MgPb3S2SeTe (I4mm, #107) by CHGNet 0.3.0 (machine-learned potential) -> volume 29 Å³ per atom
hexagonal ZnSe, ε_[11-20] = +3%, uniaxial by SOGGA11 -> volume 24 Å³ per atom; vs lab value: unstrained ZnSe (P63mc): volume = 22.39 Å³/atom (diffraction)